First-principles data

formula  space group  system  method  result  lab value
trigonal Bi2HgPb2Te5  P-3m1  -  r²SCAN  calculated smallest direct gap 0.77 eV  -
tetragonal Cd4P3Tl  P4/mmm  -  r²SCAN  mean atomic volume 24 Å³/atom  -
hexagonal BaSn5  P6/mmm  -  r²SCAN  intrinsic resistivity at 300 K 54 μΩ·cm  -
3R-gallium selenide  -  -  r²SCAN  calculated Kane energy E_P of the lowest direct interband transition 2.52 eV  -
ReNCl4  I4  -  r²SCAN+rVV10  mean atomic volume 23 Å³/atom  -
monoclinic Cs3Na2O5Ta  Cc  -  r²SCAN  theoretical density 5.09 g/cm3; energy above the lowest-energy combination of other phases 84 meV per atom; atomisation energy per atom 4.45 eV atom⁻¹  -
monoclinic ordered Cs0.5Li1.5Se0.25S0.75  Cm  gap: G0W0  the Bethe-Salpeter equation (on r²SCAN's bands)  BSE-calculated electron–hole binding energy of the lowest-lying spin-singlet exciton 0.541 eV; energy of the first non-dark singlet exciton relative to the lowest singlet 12 meV  -
orthorhombic indium oxyhydroxide  Pmn21  -  optB86b-vdW  mean atomic volume 10 Å³/atom  volume 9.80 Å³/atom (diffraction)